Simulation summary

HSE06 predicts that ZrNBr (R-3m) has a computed bandgap of 2.4 eV.

HSE06 predicts that Cu3VO4 (C2/c) has a computed bandgap of 1.6 eV. In experiments on Cu3VO4 (I-42m), the optical gap is 1.17 eV (roughly, at an unstated temperature, by diffuse reflectance, on a powder).

TASK gives calcium yttrium oxoborate (Cm) a computed bandgap of 6.8 eV.

HSE06 gives Mg(OH)2·H2O (Cm) a computed bandgap of 5.8 eV.

HSE06 gives Cs4KLiGa2F12 (R-3m) a computed bandgap of 8.7 eV.

r²SCAN gives Th2VN3 (Immm) a computed bandgap of 0.0 eV.

HSE06 gives Be2PN3 (Cmc21) a computed bandgap of 6.3 eV.

HSE06 gives Mg2CdSb2 (P-3m1) a computed bandgap of 0.0 eV.

r²SCAN+rVV10 gives TlAgCd2S4 (P-42c) a computed bandgap of 0.4 eV.

HSE06 gives LuAgSe2 (I41md) a computed bandgap of 1.4 eV.

r²SCANh predicts that Na2BeSiO4 (I-4) has a computed bandgap of 6.6 eV.

r²SCAN predicts that Au2InBi2 (P63mc) (no spin) has a computed bandgap of 0.0 eV.

HSE06 gives Cs2SF6 (Fm-3m) a computed bandgap of 5.2 eV.

r²SCAN gives Ho3Ag2F11 (Pm) (remark: 4f levels left out) a computed bandgap of 3.2 eV.

HSE06+D3 gives spinel zinc thioindate a computed bandgap of 2.6 eV. In the lab, ZnIn2S4 (Fd-3m) shows a band gap of 2.4 eV (spinel, 80 K, photoluminescence and resonant Raman).

r²SCAN+rVV10 gives CsZnSb2 (I4/mmm) a computed bandgap of 0.0 eV.

r²SCAN predicts that LuCrB4 (Cmmm) has a computed bandgap of 0.0 eV.

r²SCAN gives NaAg3O2 (Ibam) a computed bandgap of 0.9 eV.

r²SCAN gives Rb4OBr2 (I4/mmm) a computed bandgap of 0.9 eV.

HSE06 predicts that Mg2MnN3 (Cmc21) has a computed bandgap of 1.9 eV.

r²SCAN predicts that LaCuTe (Pnma) has a computed bandgap of 0.0 eV.

r²SCANh predicts that CsAuO2 (Cmcm) has a computed bandgap of 3.0 eV.

r²SCAN gives Tm6FeBi2 (P-62m) (remark: 4f levels left out) a computed bandgap of 0.0 eV.

HSE06 gives AgAsP3Br (P21) a computed bandgap of 1.1 eV.